Calculated properties

Crystal & Space group & System & observed & Theory & Remark & Result \\
\hline
Cr1 O3 Pb1 & Pm$\bar{3}$m & - & ordered moment = 2.2 μB (cubic perovskite, powder, for Cr, neutron diffraction) & GGA-PBEsol & not the ground state & D(E) averaged from about 0.2 eV below to about 0.2 eV above E$_{F}$ 0.587 states/eV per atom; near-E$_{F}$ spin polarization 99.02 %; largest atomic spin magnetic moment 1.942 μB \\
SiGe & P63/mmc & - & - & r²SCAN & - & enthalpy of formation 0.5 eV per atom \\
fluorite-type CoSi$_{2}$ & Fm$\bar{3}$m & 10 GPa & - & PET-OMat-S (machine-learned potential) & without LO-TO splitting & highest-frequency Γ mode without LO–TO splitting 364 1/cm \\
Al1 Ni1 & C2/m & +1% (010) biaxial strain & unstrained Al1 Ni1 (Pm-3m): volume = 11.96 Å³/atom (diffraction) & r²SCAN & - & volume 12 Å³ per atom \\
Fe3 Mn3 Sc1 Sn6 & P6mm & -0.75% (0001) biaxial strain & - & GGA-PBE & - & volume 17 Å³ per atom \\
Fe1 O6 Pb2 Ta1 & P4/mmm & - & - & PET-OMat-S (machine-learned potential) & not the ground state & volume 13 Å³ per atom \\
In1 N2 Sc1 & C2 & - & - & PET-OMAD-S (machine-learned potential) & - & lowest optical-branch frequency at the BZ center (negative for an imaginary mode) 131.5 1/cm \\
Ge2 S1 Se1 & P2$_{1}$/c & - & - & rVV10 & - & enthalpy of formation -0.3 eV per atom \\